## BaSrZrSnO6 (No. 216)
PBE results
remark: doubtful
hole mass (harmonic mean over directions): 1.253 m_e

## Pb2HfSnO6 (No. 99)
HSE06@PBE results
calculated band gap: 3.53 eV

## Sb2O2Te (No. 160)
rev-vdW-DF2 results
lattice constant a: 3.750 Å
lattice constant c: 24.80 Å
density: 6.648 g/cm³
mean distance to the nearest neighbour: 2.496 Å

## ordered In0.5Ga0.5Se (No. 23)
MS2 results
remark: doubtful: it includes the strain energy of another functional's geometry
energy of formation: -0.41 eV/atom

## ordered Hf0.5Zr0.5MoN2 (No. 25), +2% biaxial strain in the (001) plane
r2SCAN results
volume: 11.2 Å³/atom

## silver orthoborate (No. 155), +1.2% uniaxial strain along [0001]
LDA results
energy relative to the unstrained cell: 0.332 meV/atom
uniaxial stress, positive in tension: 0.691 GPa

## ordered Sc0.75In0.25N (No. 12)
PBE results
volume: 11.9 Å³/atom

## Pb2HfTiO6 (Amm2)
PBE results
hole mass (harmonic mean over directions): 0.552 m_e

## rutile-type vanadium(II) fluoride, +0.5% biaxial strain in the (001) plane
PBE+U results
mean electron mass: 0.53 m_e

## InGa2As3 (No. 44), +3% uniaxial strain along [001]
SevenNet-0 (machine-learned potential) results
lowest optical phonon at the zone centre (negative if imaginary): 63.21 cm⁻¹

## GeSi2 (No. 164), +3.6% biaxial strain in the (0001) plane
PW91 results
calculated band gap: 0.20 eV

## In10GaGe (C2)
AM05 results
volume: 24.9 Å³/atom

## ordered Ga0.5Sc0.5N (No. 156), on the lattice of GaAlN2
mBJ results
calculated band gap: 4.41 eV

## ScSiGeNbO8 (I-4m2)
optB88-vdW results
mean electron mass: 2.27 m_e

## lithium tungsten oxide (No. 227), +1.2% biaxial strain in the (001) plane
optB88-vdW results
volume: 11.2 Å³/atom
experiment: unstrained Li2WO4 (C2/c): volume = 10.36 Å³/atom (diffraction)

## MgSiO3 (C2/m)
MACE-MPA-0+D3(BJ) (machine-learned potential) results
lowest optical phonon at the zone centre (negative if imaginary): 165.0 cm⁻¹

## PtCu6 (No. 166)
r2SCAN+rVV10 results
density of states within about 0.2 eV of the Fermi level: 0.314 states/eV per atom

## delafossite CuRhO2 (No. 166), +1.6% uniaxial strain along [1-100], other dimensions held
PBEsol results
energy relative to the unstrained cell: 1.676 meV/atom
uniaxial stress, positive in tension: 3.561 GPa

## In2Al3P4As (R3m)
GFN1-xTB (tight binding) results
remark: without LO-TO splitting
top optical phonon: 424 cm-1

## VTaO4 (No. 4)
PBE results
hole mass (harmonic mean over directions): 2.654 m_e

## LiC (No. 71)
PBE results
volume: 12.0 Å³/atom
experiment: volume = 11.99 Å³/atom (diffraction)

## indium (No. 139)
WC results
volume: 25.7 Å³/atom
experiment: volume = 26.14 Å³/atom (diffraction)

## InVCSn (No. 156), at 0.5 GPa
r2SCAN results
net moment: 0.44 μB/atom

## Pb2BiTaO6 (Amm2), +1.12% shear strain between [001] and [100]
r2SCAN results
mean distance to the nearest neighbour: 2.067 Å
shortest distance from Bi to its first shell of neighbours: 2.263 Å
longest distance from Bi to its first shell of neighbours: 2.407 Å

## Zr4CN3 (Pmmm), on the lattice of Ti4CN3
PBEsol results
density of states within about 0.2 eV of the Fermi level: 0.251 states/eV per atom

## cubic cesium lead tribromide (No. 221), at 3 GPa
revPBE+SOC results
volume: 39.4 Å³/atom
experiment: CsPbBr3 (Pm-3m) at ambient pressure: volume = 40.45 Å³/atom (diffraction)

## Fe3Co3B4O12 (R3)
r2SCAN results
largest spin moment on one atom: 3.600 μB

## ordered Cd0.5Zn0.5SnO2 (No. 107)
PBE+D3(BJ) results
energy of formation: -1.10 eV/atom

## Ge2Y2Te5 (No. 164)
LDA results
volume: 29.3 Å³/atom

## Sr2TiNbO6 (P4/mmm), at 2 GPa
PBE results
lattice constant a: 3.988 Å
lattice constant c: 7.965 Å
density: 5.402 g/cm³
mean distance to the nearest neighbour: 2.136 Å
shortest distance from Nb to its first shell of neighbours: 1.994 Å
longest distance from Nb to its first shell of neighbours: 2.006 Å

## cobalt ditelluride (No. 194)
rev-vdW-DF2 results
energy of formation: -0.07 eV/atom
experiment: CoTe2 (Pnnm): formation enthalpy = -19.5 kcal/mol (measured at 603-723 K, corrected to 298 K with estimated heat capacity change, emf cell)

## CSi3O8 (No. 65)
r2SCAN results
remark: doubtful: it includes the strain energy of another functional's geometry
energy of formation: -1.93 eV/atom